Simulation summary

rock-salt GaN in Fm$\bar{3}$m
functional: PBEsol
shear modulus (Hill average): 153.6 GPa
Young's modulus (Hill average): 377.4 GPa
elastic constant C11: 355.2 GPa
elastic constant C12: 170.1 GPa
elastic constant C44: 215.7 GPa
observed: GaN (P63mc): Young's modulus 295 GPa (nanoindentation); GaN (wurtzite, P63mc): shear modulus 121 GPa (single crystal, indentation)

cubic ZnSe
functional: PBE
shear modulus (Hill average): 27.03 GPa
Young's modulus (Hill average): 69.91 GPa
elastic constant C11: 79.23 GPa
elastic constant C12: 44.98 GPa
elastic constant C44: 36.69 GPa
observed: shear modulus 29.1 GPa, Young's modulus 75.4 GPa (polycrystal, ultrasonic pulse-echo overlap), C11 87.2 GPa (zinc blende), C12 52.4 GPa (zinc blende), C44 44.1 GPa (298 K)

bcc Fe
functional: SevenNet-l3i5 (machine-learned potential)
shear modulus (Hill average): 56.68 GPa
Young's modulus (Hill average): 143.7 GPa
elastic constant C11: 134.7 GPa
elastic constant C12: 87.32 GPa
elastic constant C44: 100.3 GPa
Poisson's ratio (Hill average): 0.268
observed: shear modulus 82 GPa (α bcc), Young's modulus 197 GPa (bcc), C11 230 GPa (bcc), C12 141 GPa (α, single crystal), C44 112 GPa (bcc, single crystal, 298 K), Poisson's ratio 0.279 (polycrystal)

Ta$_{3}$Ti$_{2}$C$_{5}$ in I4/mmm
functional: PET-MAD-S 1.6 (machine-learned potential)
shear modulus (Hill average): 164.0 GPa
Young's modulus (Hill average): 402.9 GPa
elastic constant C11: 457.6 GPa
elastic constant C12: 208.7 GPa
elastic constant C13: 81.85 GPa
elastic constant C33: 568.4 GPa